Computed values

## elpasolite FeKRb2F6
PBE+U results
unit cell dimension a: 9.031 Å
experiment: a = 8.869 Å (293 K, diffraction)

## Sb2S3, nanosheet, uniaxial Δa/a_0 = +1.6%, with a the shortest lattice vector
PBE results
calculated minimum direct energy gap: 1.034 eV

## hexagonal NiMg2 in P6_222, No. 180
SevenNet-l3i5 (machine-learned potential) results
enthalpy of formation: -0.18 eV/atom
experiment: formation enthalpy -51.9 kJ/mol, or -0.179 eV/atom

## PbAg2AsI in P3m1, No. 156
PBEsol results
bulk modulus K: 40 GPa

## Cu2AgCo2 in R-3m, No. 166
EAM (force field) results
C44: 28.82 GPa
Poisson's ratio ν_H in the Hill approximation: 0.371
isotropic aggregate V_P: 4.425 km/s
transverse elastic wave velocity in the polycrystal: 2.005 km/s
θ_D^el: 286.9 K

## cubic perovskite SnCaO3 in Pm-3m, No. 221
SevenNet-l3i5 (machine-learned potential) results
cell volume per atom: 13.4 Å³ per atom
experiment: volume 10.97 Å³/atom (diffraction)

## bcc Fe in Im-3m, +3% biaxial strain in the (111) plane
MEAM (force field) results
cell volume per atom: 12.3 Å³ per atom
experiment: unstrained Fe (Im-3m): volume 11.77 Å³/atom (300 K, diffraction)

## Co2Cr in I4/mmm, No. 139
MEAM (force field) results
lowest zone-center optical phonon frequency (negative if imaginary): 102.8 cm^-1